1. AlNb₃N₂ [P6₃/mmc, #194], -2% biaxial strain in the (0001) plane: r²SCAN cell parameter a 3.025 Å, c lattice constant 19.77 Å, ρ_calc 7.074 g cm⁻³, mean nearest-neighbour distance 2.304 Å, minimum distance from Nb to its nearest neighbors 2.189 Å, longest Nb–neighbour distance in the first coordination sphere 2.219 Å
2. TaW4Cr4 [I4/mmm], at 9 GPa: r²SCAN cell parameter a 9.059 Å, c lattice constant 3.024 Å, ρ_calc 15.04 g cm⁻³, mean nearest-neighbour distance 2.573 Å, minimum distance from Cr to its nearest neighbors 2.542 Å, longest Cr–neighbour distance in the first coordination sphere 3.084 Å
3. AlCu₅Ni₆ [Immm, #71], -2% uniaxial strain along [010]: r²SCAN cell parameter a 3.621 Å, cell length b 6.729 Å, c lattice constant 10.83 Å, ρ_calc 8.770 g cm⁻³, mean nearest-neighbour distance 2.458 Å, minimum distance from Ni to its nearest neighbors 2.450 Å
4. In₂Rh [Fddd, #70]: r²SCAN cell parameter a 5.312 Å, cell length b 9.942 Å, c lattice constant 18.05 Å, ρ_calc 9.268 g cm⁻³, mean nearest-neighbour distance 2.727 Å
5. GaPd₂Mn [I4/mmm, #139]: PBEsol cell parameter a 3.954 Å, c lattice constant 7.193 Å, ρ_calc 9.966 g cm⁻³, mean nearest-neighbour distance 2.673 Å
6. Sn₂Si₅C [P3m1, #156]: r²SCAN cell parameter a 3.854 Å, c lattice constant 12.98 Å, ρ_calc 3.877 g cm⁻³, mean nearest-neighbour distance 2.266 Å
7. orthorhombic Ni₃Ta, -0.5% biaxial strain in the (001) plane: r²SCAN cell parameter a 4.190 Å, cell length b 5.038 Å, c lattice constant 4.529 Å, ρ_calc 12.40 g cm⁻³, mean nearest-neighbour distance 2.503 Å, minimum distance from Ta to its nearest neighbors 2.523 Å; vs measured: Ni3Ta (Pmmn): a = 4.25, b = 5.114, c = 4.542 Å (diffraction, on the paper's own axes)
8. Bi₂SSe₂ [R3m, #160]: r²SCAN+D3(BJ) cell parameter a 4.103 Å, c lattice constant 28.81 Å, ρ_calc 7.212 g cm⁻³, mean nearest-neighbour distance 2.846 Å
9. GeSi₂ [P3̄m1, #164]: HSE06 cell parameter a 3.881 Å, c lattice constant 19.23 Å, ρ_calc 3.410 g cm⁻³, mean nearest-neighbour distance 2.377 Å, minimum distance from Ge to its nearest neighbors 2.385 Å, longest Ge–neighbour distance in the first coordination sphere 2.461 Å
10. C10H6Tl2F4N4 [C2/m]: r²SCAN+D3(BJ) (remark: doubtful) cell parameter a 10.20 Å, cell length b 9.263 Å
11. TcTlCsFCl₅ [Imm2, #44]: r²SCAN cell parameter a 7.011 Å, cell length b 7.263 Å, c lattice constant 9.657 Å, ρ_calc 4.265 g cm⁻³, mean nearest-neighbour distance 2.505 Å
12. C18H10Cl2O2S2 [P-1], at 1 GPa: HSE06+D3 cell parameter a 3.801 Å, cell length b 8.654 Å, c lattice constant 11.11 Å, ρ_calc 1.798 g cm⁻³, mean nearest-neighbour distance 1.262 Å, minimum distance from O to its nearest neighbors 1.224 Å; vs measured: C18H10Cl2O2S2 (P-1): a = 3.861, b = 8.825, c = 11.232 Å (single crystal, 130 K, single-crystal X-ray diffraction, on the paper's own axes)
13. MgZn2O3 [P3m1]: r²SCAN cell parameter a 3.250 Å, c lattice constant 15.49 Å, ρ_calc 4.758 g cm⁻³, mean nearest-neighbour distance 1.970 Å, minimum distance from Mg to its nearest neighbors 1.959 Å, longest Mg–neighbour distance in the first coordination sphere 1.981 Å
14. HgCN2 [P21/c], -1.5% biaxial strain in the (001) plane: r²SCAN+rVV10 cell parameter a 5.391 Å, cell length b 6.927 Å, c lattice constant 6.738 Å, ρ_calc 6.697 g cm⁻³, mean nearest-neighbour distance 1.443 Å, minimum distance from Hg to its nearest neighbors 2.109 Å; vs measured: HgCN2 (P21/c): a = 5.552 Å (diffraction by Liu et al., on the paper's own axes)
15. Zr6CrSb2 [P-62m], -0.5% uniaxial strain along [1-100]: r²SCAN cell parameter a 7.765 Å, c lattice constant 3.695 Å, ρ_calc 7.224 g cm⁻³, mean nearest-neighbour distance 2.835 Å, minimum distance from Cr to its nearest neighbors 2.607 Å, longest Cr–neighbour distance in the first coordination sphere 2.633 Å
16. CrCuO₂ [P6₃/mmc, #194], +1.5% biaxial strain in the (0001) plane: PBEsol cell parameter a 3.009 Å, c lattice constant 11.21 Å, ρ_calc 5.575 g cm⁻³, mean nearest-neighbour distance 1.871 Å, minimum distance from Cr to its nearest neighbors 1.990 Å, longest Cr–neighbour distance in the first coordination sphere 1.990 Å; vs measured: unstrained CrCuO2 (P63/mmc): a = 2.974, c = 11.4 Å (diffraction)
17. Rh₂NpSi₂ [I4/mmm, #139]: PBEsol cell parameter a 3.974 Å, c lattice constant 10.08 Å, ρ_calc 10.41 g cm⁻³, mean nearest-neighbour distance 2.518 Å
18. Hf₂CSe MAX phase, +2.4% biaxial strain in the (0001) plane: r²SCAN cell parameter a 3.512 Å, c lattice constant 12.22 Å, ρ_calc 11.40 g cm⁻³, mean nearest-neighbour distance 2.443 Å, minimum distance from Se to its nearest neighbors 2.784 Å, longest Se–neighbour distance in the first coordination sphere 2.784 Å; vs measured: unstrained Hf2CSe (P63/mmc): a = 3.42 Å (powder, 303 K, X-ray diffraction)
19. CuAu-ordered Ga₂PAs, +2% biaxial strain in the (001) plane: PBEsol cell parameter a 4.001 Å, c lattice constant 5.444 Å, ρ_calc 4.675 g cm⁻³, mean nearest-neighbour distance 2.406 Å, minimum distance from As to its nearest neighbors 2.448 Å, longest As–neighbour distance in the first coordination sphere 2.448 Å
20. stannite-type ZnCu₂GeSe₄, +2% uniaxial strain along [110]: r²SCAN cell parameter a 5.635 Å, c lattice constant 11.05 Å, ρ_calc 5.497 g cm⁻³, mean nearest-neighbour distance 2.409 Å, minimum distance from Ge to its nearest neighbors 2.414 Å, longest Ge–neighbour distance in the first coordination sphere 2.423 Å; vs measured: unstrained ZnCu2GeSe4 (I-42m): a = 5.606 Å (reported as stannite, Cu/Zn disorder likely, X-ray diffraction); unstrained ZnCu2GeSe4 (stannite, I-42m): density 5.52 g/cm³ (X-ray)
21. Zn₂La [Imma, #74], -1.5% biaxial strain in the (010) plane: PBEsol cell parameter a 4.536 Å, cell length b 7.614 Å, c lattice constant 7.174 Å, ρ_calc 7.230 g cm⁻³, mean nearest-neighbour distance 2.740 Å, minimum distance from Zn to its nearest neighbors 2.565 Å; vs measured: Zn2La (Imma): a = 4.689, b = 7.638, c = 7.593 Å (diffraction, on the paper's own axes)
22. purple plague (Al₂Au): r²SCAN cell parameter a 6.005 Å, ρ_calc 7.697 g cm⁻³, mean nearest-neighbour distance 2.600 Å, minimum distance from Au to its nearest neighbors 2.600 Å, longest Au–neighbour distance in the first coordination sphere 2.600 Å; vs measured: a = 6 Å (fluorite, 298 K), density 7.71 g/cm³ (fcc, X-ray density from lattice constant)
23. CoMn₂Ge [F4̄3m, #216], at 12 GPa: r²SCAN (remark: doubtful) cell parameter a 5.648 Å, ρ_calc 8.902 g cm⁻³, mean nearest-neighbour distance 2.446 Å, minimum distance from Co to its nearest neighbors 2.446 Å, longest Co–neighbour distance in the first coordination sphere 2.446 Å; vs measured: CoMn2Ge (F-43m) at ambient pressure: a = 5.8 Å (polycrystal, powder XRD)
24. Sb₄Te₃ [R3̄m, #166], -1.2% uniaxial strain along [0001]: r²SCAN+D3(BJ) cell parameter a 4.311 Å, c lattice constant 83.06 Å, ρ_calc 6.482 g cm⁻³, mean nearest-neighbour distance 3.002 Å, minimum distance from Sb to its nearest neighbors 2.917 Å, longest Sb–neighbour distance in the first coordination sphere 3.168 Å; vs measured: unstrained Sb4Te3 (R-3m): a = 4.275, c = 83.564 Å (293 K, diffraction)